DFT results

[DFT-LDA] SnPbSi2Ge4 (Fmm2), -1.5% biaxial strain in the (001) plane: DOS within ~0.2 eV of E_F = 0.025 states/eV per atom, E(ε) − E(0) = 4.189 meV per atom, mean in-plane normal stress in the tension-positive convention = -1.875 GPa
[DFT (PBEsol)] Rh (Fm-3m): DOS within ~0.2 eV of E_F = 1.258 states/eV per atom, average Fermi velocity = 6.247 10⁵ m/s, G_VRH = 171.4 GPa, modulus of elasticity (Hill average) = 430.1 GPa, c11 = 464.7 GPa, c12 = 205.3 GPa [expt.: shear modulus = 147.1 GPa (fcc), Young's modulus = 379 GPa (fcc), C11 = 413 GPa (fcc, 300 K), C12 = 193.5 GPa (single crystal, 300 K)]
[revTPSS] Co3Ni4Ag (P2/m): DOS within ~0.2 eV of E_F = 1.206 states/eV per atom, spin polarisation of the electronic states near the Fermi level = -74.71 %, highest spin moment of any atom = 1.825 Bohr magnetons
[SCAN] CoNi3Al4 (R-3m), +3% biaxial strain in the (0001) plane: DOS within ~0.2 eV of E_F = 0.534 states/eV per atom
[DFT-LDA] Nb2CN (Imm2), +1.5% biaxial strain in the (010) plane: DOS within ~0.2 eV of E_F = 0.535 states/eV per atom, average Fermi velocity = 3.323 10⁵ m/s
[DFT (PBE)] barium antimonide BaSb2 (C2/m) (remark: doubtful): DOS within ~0.2 eV of E_F = 0.241 states/eV per atom
[DFT-LDA] tungsten molybdenum nitride W4MoN5 (P-6m2): DOS within ~0.2 eV of E_F = 0.515 states/eV per atom
[LDA (VWN)] Ni-Fe compound Ni3Fe5 (Cmm2), at 12 GPa: DOS within ~0.2 eV of E_F = 1.126 states/eV per atom, spin polarisation of the electronic states near the Fermi level = 4.29 %, highest spin moment of any atom = 2.254 Bohr magnetons
[rSCAN] chromium aluminum vanadium selenide Cr2AlVSe6 (R3), on the lattice of Cr2AlNbSe6 (remark: doubtful): DOS within ~0.2 eV of E_F = 0.052 states/eV per atom, spin polarisation of the electronic states near the Fermi level = 86.12 %
[DFT (PBE)] molybdenum nitride MoN (P-62m): DOS within ~0.2 eV of E_F = 0.865 states/eV per atom
[optB88-vdW] TiMoC (P3m1): DOS within ~0.2 eV of E_F = 0.629 states/eV per atom, average Fermi velocity = 2.060 10⁵ m/s
[SCAN] A15 Nb3Ga: DOS within ~0.2 eV of E_F = 1.357 states/eV per atom
[DFT (PBEsol)] AuGaSeTe (R3m), +1% biaxial strain in the (0001) plane, other dimensions held: DOS within ~0.2 eV of E_F = 0.191 states/eV per atom, average Fermi velocity = 3.827 10⁵ m/s, E(ε) − E(0) = 2.395 meV per atom, mean in-plane normal stress in the tension-positive convention = 1.461 GPa
[DFT-LDA] niobium molybdenum chromium nitride NbMo2CrN4 (P2/m), +3% biaxial strain in the (100) plane: DOS within ~0.2 eV of E_F = 0.563 states/eV per atom, highest spin moment of any atom = 0.000 Bohr magnetons
[DFT-LDA] magnesium zirconium arsenide MgZrAs2 (R-3m): DOS within ~0.2 eV of E_F = 0.213 states/eV per atom, average Fermi velocity = 6.142 10⁵ m/s
[DFT (PBEsol)] Ge (I4/mmm): DOS within ~0.2 eV of E_F = 0.443 states/eV per atom, average Fermi velocity = 16.36 10⁵ m/s
[DFT-LDA] Nb4MoCN4 (R3m), at 7.5 GPa: DOS within ~0.2 eV of E_F = 0.432 states/eV per atom
[AM05] CdMnO2 (R-3m), +1.2% biaxial strain in the (0001) plane (remark: doubtful): DOS within ~0.2 eV of E_F = 0.155 states/eV per atom, spin polarisation of the electronic states near the Fermi level = 85.10 %
[AM05] hafnium tantalum carbide HfTaC2 (P4/mmm): DOS within ~0.2 eV of E_F = 0.263 states/eV per atom, average Fermi velocity = 8.088 10⁵ m/s
[rSCAN] platinum iridium germanide PtIr3Ge4 (Pm): DOS within ~0.2 eV of E_F = 0.315 states/eV per atom
[DFT (PBE)] Ir-Cu-Al compound IrCuAl6 (P-6m2), at 6 GPa: DOS within ~0.2 eV of E_F = 0.320 states/eV per atom
[DFT (PBEsol)] W2GeSi3 (Cm): DOS within ~0.2 eV of E_F = 0.113 states/eV per atom
[DFT (PBE)] NbTiGeSi3 (C2): DOS within ~0.2 eV of E_F = 0.274 states/eV per atom
[DFT (PBE)] IrCo2PdSi4 (Pm): DOS within ~0.2 eV of E_F = 0.274 states/eV per atom
[rSCAN] tin cadmium oxide Sn3CdO4 (Amm2): DOS within ~0.2 eV of E_F = 0.025 states/eV per atom
[r2SCAN meta-GGA] Ga2AlNSb2 (I-4m2): DOS within ~0.2 eV of E_F = 0.284 states/eV per atom
[DFT (PBE)] Ti2CN (P-3m1), +2.25% uniaxial strain along [0001]: DOS within ~0.2 eV of E_F = 0.403 states/eV per atom, average Fermi velocity = 3.823 10⁵ m/s, E(ε) − E(0) = 7.924 meV per atom, tension-positive uniaxial stress = 11.50 GPa
[rev-vdW-DF2] niobium tungsten telluride NbWTe4 (P-6m2), +2% uniaxial strain along [1-100]: DOS within ~0.2 eV of E_F = 0.570 states/eV per atom, E(ε) − E(0) = 3.045 meV per atom, tension-positive uniaxial stress = 1.985 GPa
[RPBE] TaC (R-3m): DOS within ~0.2 eV of E_F = 0.404 states/eV per atom, average Fermi velocity = 2.862 10⁵ m/s
[r2SCAN meta-GGA] hafnium nickel silicide HfNi2Si2 (I4/mmm): DOS within ~0.2 eV of E_F = 0.482 states/eV per atom
[DFT-LDA] NbMoSSe3 (P3m1): DOS within ~0.2 eV of E_F = 0.488 states/eV per atom
[SCAN] SnSi3 (C2): DOS within ~0.2 eV of E_F = 0.142 states/eV per atom